Calculated properties

Ba3Si4 in Immm | SCAN+rVV10 (remark: doubtful: it includes the strain energy of another functional's geometry) | ΔH<sub>f</sub>: -0.48 eV/atom; vs experiment: Ba3Si4 (P42/mnm): formation enthalpy = -355 kJ/mol, or -0.525 eV per atom (give or take 0.032, by Knudsen effusion)
Ni<sub>4</sub>Al in I4/m, tetragonal | RPA@r2SCAN | ΔH<sub>f</sub>: -0.26 eV/atom